DFT results

D019 Fe₃Ga, -1.5% biaxial strain in the (0001) plane by DFT (PBEsol) => mean atomic volume 11.3 Å3/atom [experiment: unstrained Fe3Ga (Pm-3m): volume = 12.45 Å³/atom (diffraction)]
V₈Ni (I4/mmm) by r²SCAN+rVV10 => mean atomic volume 12.8 Å3/atom